Task: estimate the DFT (PBE) result for wurtzite gallium monophosphide (P63mc, #186).
Answer: relative energy vs. the sphalerite-type polymorph 9.43 meV atom⁻¹

Task: estimate the PET-OMat-S (machine-learned potential) result for monoclinic B2Co2FeNi (Cm, #8) (ε_biax = +2% in the (001) plane).
Answer: strain energy per atom 8.595 meV atom⁻¹ and mean in-plane stress σ∥ (positive = tensile) 7.578 GPa

Q: What does DFT (PBE) give for příbramite (copper antimony diselenide) (ε_biax = -1.2% in the (010) plane)?
A: The average volume per atom is 24.2 Å³/atom.

Task: estimate the PET-MAD-S 1.6+D3(BJ) (machine-learned potential) result for monoclinic AsGa6P4Sb (Pm, #6) (remark: without LO-TO splitting).
Answer: top zone-centre optical mode 372 cm^-1

In the lab, In0.5Ga0.5As (alloy, F-43m) shows a band gap of 0.72 eV (polycrystal, 300 K, direct, n = 5e16 to 2.5e18 cm-3, photoconductivity).
Q: What does HSE06 hybrid DFT give for CuAu-I ordered In0.5Ga0.5As (P-4m2, #115)?
A: The computed smallest valence-to-conduction band gap at the same k-point is 0.761 eV.

Q: What does DFT-LDA give for trigonal CrSe2 (chromium diselenide) (P-3m1, #164)?
A: The total magnetic moment per atom is 0.72 μ_B/atom.

Q: What does r2SCAN meta-GGA give for orthorhombic Hf2N2O (Cmcm, #63) (in the Ti2N2O lattice) (remark: doubtful)?
A: The electron effective mass m* is 0.26 m_e.

Q: What does DFT (PBEsol) give for hexagonal ordered Pd2Ge0.5Si0.5 (P-6, #174) (ε_biax = -1% in the (0001) plane)?
A: The average volume per atom is 14.3 Å³/atom.

Task: estimate the DFT (PBEsol) result for orthorhombic Al2B2MnV (Amm2, #38) (ε_biax = +1% in the (001) plane).
Answer: longest B–neighbour distance in the first coordination sphere 1.732 Å and εzz (z normal to the (001) plane) -0.907 %

Q: What does DFT (PBEsol) give for rhombohedral ordered In0.4Ga0.6N (R3m, #160)?
A: The softest optical mode frequency at q = 0 (negative if unstable) is 57.69 cm^-1.

Q: What does DFT (PBEsol) give for a 2D sheet of PtSSe (under an in-plane biaxial strain of -2%)?
A: The strain energy per atom is 10.21 meV atom⁻¹ and the average in-plane stress (tensile positive) is -2.090 N/m.

In experiments on ScN (Fm-3m), the highest zone-centre phonon is 340.7 cm⁻¹ (film, spectroscopic ellipsometry).
Task: estimate the DFT (PBEsol) result for cubic scandium(III) nitride (remark: without LO-TO splitting).
Answer: top zone-centre optical mode 307 cm^-1

In the lab, CdSe0.6Te0.4 (hexagonal, P63mc) shows a band gap of 1.55 eV (film, optical absorption).
Q: What does PBE0@PBE give for orthorhombic ordered CdSe0.6Te0.4 (Imm2, #44) (strained +3.38% in shear between [100] and [001])?
A: The computed band-gap energy is 1.53 eV.

Task: estimate the HSE06@PBE result for trigonal ZrOS (zirconium oxide sulfide) (P3m1, #156).
Answer: computed band-gap energy 2.88 eV

Q: What does WC give for Co7Ni (Pmm2) (+0.75% biaxial strain in the (001) plane)?
A: The electronic density of states near the Fermi level (within about 0.2 eV) is 0.865 states/eV per atom, the degree of spin polarisation around EF is -62.06 % and the largest local magnetic moment (spin contribution) is 1.680 Bohr magnetons.

Q: What does PW91 give for orthorhombic CoSe4V (Cmmm, #65) (remark: without LO-TO splitting)?
A: The top zone-centre optical mode is 271 cm^-1.

Q: What does PBEsol+D3(BJ) give for zinc-blende aluminum monophosphide (F-43m, #216)?
A: The electron effective mass m* is 0.31 m_e.

Task: estimate the PET-OMAD-S (machine-learned potential) result for orthorhombic Na2Pd3Se4 (Fddd, #70).
Answer: bulk modulus B 27 GPa

Task: estimate the PBE+D3(BJ) result for SnZnO2 (P4mm) (at 2 GPa).
Answer: volumetric change -6.105 %

Q: What does DFT-LDA give for tetragonal PbSSeSn (P4/mmm, #123) (in the PbZnSSe lattice)?
A: The computed band-gap energy is 0.00 eV.

Task: estimate the PW91 result for a 2D sheet of HfPt2SSe5 (uniaxial Δa/a0 = +2% at fixed transverse dimensions, with a the shortest lattice vector) (remark: doubtful).
Answer: E_vac − E_CBM 4.80 eV

Q: What does r2SCAN meta-GGA give for tetragonal NbSi3V4 (I4/mcm, #140) (ε_biax = +2.4% in the (001) plane)?
A: The average volume per atom is 14.0 Å³/atom.

Task: estimate the WC result for cubic AlCNi3 (Pm-3m, #221) (remark: doubtful: the average over energy may be far from the value at the Fermi level itself, and can even change the other way).
Answer: electronic density of states near the Fermi level (within about 0.2 eV) 0.412 states/eV per atom

As measured, unstrained Si3N4 (P63/m) has a volume of 10.39 Å³/atom (200 K, diffraction).
Task: estimate the r2SCAN meta-GGA result for γ-trisilicon tetranitride (Fd-3m, #227) (ε_biax = -1.6% in the (110) plane).
Answer: average volume per atom 8.0 Å³/atom